r²SCAN+rVV10 gives triclinic CH3NH3InGe2Cl6 (space group #1) an elastic shear modulus of 6 GPa and a Young's modulus of 15 GPa.

r2SCAN gives tetragonal Ti2Ta3Ni13Te2 (space group #115) an elastic shear modulus of 40 GPa and a Young's modulus of 100 GPa.

r²SCAN+rVV10 gives CsYTe2 (space group R-3m) an elastic shear modulus of 18 GPa and a Young's modulus of 46 GPa.

r2SCAN gives full-Heusler Fe2NbAl (space group #225) an elastic shear modulus of 148 GPa and a Young's modulus of 365 GPa.

r2SCAN predicts that monoclinic MnNb3O6 (space group #12) has an elastic shear modulus of 83 GPa and a Young's modulus of 218 GPa.

r2SCAN predicts that monoclinic PtSnGe (space group #14) has an elastic shear modulus of 35 GPa and a Young's modulus of 95 GPa.

r2SCAN gives tetragonal Ru2Al2Si (space group #139) an elastic shear modulus of 93 GPa and a Young's modulus of 244 GPa.

r2SCAN predicts that orthorhombic NiNb2O6 (space group #60) has an elastic shear modulus of 77 GPa and a Young's modulus of 200 GPa.

r2SCAN gives tetragonal SrLaAlO4 (space group #107) an elastic shear modulus of 90 GPa and a Young's modulus of 228 GPa.

r²SCAN+rVV10 predicts that cubic Bi2Te3 (space group #227) has an elastic shear modulus of 2 GPa and a Young's modulus of 5 GPa. Experimentally, Bi2Te3 (R-3m) has a shear modulus of 18 GPa (polycrystal, 300 K, resonant ultrasound) and a Young's modulus of 32 GPa.

r²SCAN+U+rVV10 gives monoclinic PdV2F12 (space group #4) an elastic shear modulus of 13 GPa and a Young's modulus of 32 GPa.

r2SCAN predicts that triclinic Pd3Se8 (space group #1) has an elastic shear modulus of 14 GPa and a Young's modulus of 35 GPa.

r2SCAN gives orthorhombic SnIr2O6 (space group #51) an elastic shear modulus of 101 GPa and a Young's modulus of 268 GPa.

r²SCAN+rVV10 predicts that monoclinic LiZnGaSi3S3 (space group #12) has an elastic shear modulus of 34 GPa and a Young's modulus of 87 GPa.

r2SCAN predicts that monoclinic BaSi2O2N2 (space group #14) has an elastic shear modulus of 56 GPa and a Young's modulus of 133 GPa.

r2SCAN predicts that triclinic Mn6Fe4Ge5Si (space group #1) has an elastic shear modulus of 54 GPa and a Young's modulus of 140 GPa.